* W7Mo in P-4m2, -3% uniaxial strain along [110]: r²SCAN mean lateral strain ε_lat 1.042 %
* NiFe in Pm-3m: r²SCAN N(E) within ~0.2 eV of E_F 1.219 states/eV per atom, spin polarization near the Fermi level -76.80 %, largest single-site spin moment (m_max) 3.239 Bohr magnetons; vs measured: NiFe (alloy, Fm-3m): ordered moment 2.6 μB (for Fe, neutron diffuse scattering)
* monoclinic Pt2S2SeTe in C2/m, no. 12, +0.5% uniaxial deformation along [010]: r2SCAN+D3(BJ) computed band gap 0.00 eV
* orthorhombic Al2AuInP4 in Pmm2, no. 25, -1.6% uniaxial deformation along [010]: PBEsol computed band gap 0.00 eV
* orthorhombic GaNbO4 (gallium orthoniobate) in Cmmm, no. 65, (001) biaxial strain, ε = +0.5%: PBE lowest optical phonon frequency at Γ (imaginary shown as negative) -62.22 cm-1, average high-frequency dielectric constant 5.654
* rhombohedral Pb2ZrTiO6 (lead zirconate titanate 50/50) in R3m, no. 160, (0001) biaxial strain, ε = -1.6%: CHGNet 0.3.0 (machine-learned potential) mean atomic volume 13.8 A^3/atom
* cubic CuZr3 in Pm-3m, no. 221: EAM (force field) mean atomic volume 20.0 A^3/atom
* Si3Ge5 in Cm, +1% biaxial strain in the (001) plane: r²SCAN a-axis lattice constant 14.80 Å, length of lattice vector b 3.969 Å, c 6.789 Å, ρ_calc 4.224 g/cm3, mean nearest-neighbor separation 2.409 Å, shortest center-to-vertex distance in the Si coordination polyhedron 2.398 Å
* β-quartz germanium oxide, at 9 GPa: HSE06@PBE computed band gap 5.26 eV; vs measured: GeO2 (rutile, P42/mnm) at ambient pressure: band gap 4.68 eV (10 K, optical absorption)
* hexagonal MnTe (manganese monotelluride) in P6_3/mmc, no. 194, (11-20) biaxial strain, ε = +1.5%: PBEsol a-axis lattice constant 4.023 Å, ρ_calc 6.915 g/cm3, mean nearest-neighbor separation 2.791 Å, shortest center-to-vertex distance in the Te coordination polyhedron 2.791 Å, maximum first-shell bond length around tellurium 2.815 Å, out-of-plane strain normal to (11-20) -0.999 %; vs measured: unstrained MnTe (hexagonal, P63/mmc): density 6 g/cm³ (298 K); unstrained MnTe (α, NiAs type, P63/mmc): a = 4.143 Å (293 K)
* orthorhombic In3B2AlSb6 in C222, no. 21: SevenNet-0 (machine-learned potential) (remark: doubtful: it relaxed to a cell whose proportions differ from the given one's by over 8%) compression modulus 47 GPa
* tetragonal PbTiO3 in P4mm, +2% biaxial strain in the (001) plane: PBE computed minimum direct energy gap 1.737 eV
* monoclinic Ni5Pd2IrSi8 in Pm, no. 6, +1.5% uniaxial deformation along [100]: PBE a-axis lattice constant 5.402 Å, length of lattice vector b 3.350 Å, c 11.77 Å, ρ_calc 7.195 g/cm3, mean nearest-neighbor separation 2.338 Å, shortest center-to-vertex distance in the Ir coordination polyhedron 2.399 Å
* ZrNiGe2 in Pmc21: revTPSS N(E) within ~0.2 eV of E_F 0.550 states/eV per atom
* monoclinic WHfO5 in Pm, no. 6: PET-OMAD-S (machine-learned potential) mean atomic volume 13.6 A^3/atom
* orthorhombic BiPbMnBa in Imm2, no. 44, +1.2% uniaxial deformation along [001]: PET-OMat-S (machine-learned potential) (remark: doubtful: it relaxed to a cell whose proportions differ from the given one's by over 8%) mean atomic volume 33.5 A^3/atom
* tetragonal ordered Cd0.5Mg2.5Sb2 in P-42m, no. 111: SevenNet-0 (machine-learned potential) (remark: without LO-TO splitting) maximum zone-center phonon frequency (no LO-TO splitting) 250 cm-1
* rhombohedral Ga2InScO6 in R3, no. 146, (0001) biaxial strain, ε = +2%: PBE energy relative to the unstrained structure 9.602 meV/atom, average in-plane stress (σ_xx + σ_yy)/2 (tensile > 0) 6.934 GPa, orientationally averaged effective hole mass (harmonic average) 2.869 mₑ
* rock-salt scandium(III) nitride in Fm-3m, no. 225, -0.8% uniaxial deformation along [110]: SevenNet-l3i5 (machine-learned potential) mean atomic volume 11.4 A^3/atom; vs measured: unstrained ScN (Fm-3m): volume 11.46 Å³/atom (diffraction)
* wurtzite AlSb in P63mc: LDA (remark: doubtful: it includes the strain energy of another functional's geometry) relative energy vs. the sphalerite-type polymorph 7.05 meV/atom
* Li2O in Fm-3m, -0.8% biaxial strain in the (111) plane: r²SCAN energy relative to the unstrained structure 0.749 meV/atom, average in-plane stress (σ_xx + σ_yy)/2 (tensile > 0) -1.676 GPa
* trigonal GaB5N4As2 in P3m1, no. 156, at 2 GPa: rev-vdW-DF2 mean atomic volume 11.0 A^3/atom
* orthorhombic ReW3 in Immm, no. 71, -0.8% uniaxial deformation along [010]: r²SCAN maximum first-shell bond length around tungsten 2.755 Å, mean lateral strain ε_lat 0.237 %
* monoclinic SnSi3CGe3 in Cm, no. 8, (100) biaxial strain, ε = +1%: PBEsol energy relative to the unstrained structure 2.416 meV/atom, average in-plane stress (σ_xx + σ_yy)/2 (tensile > 0) 2.013 GPa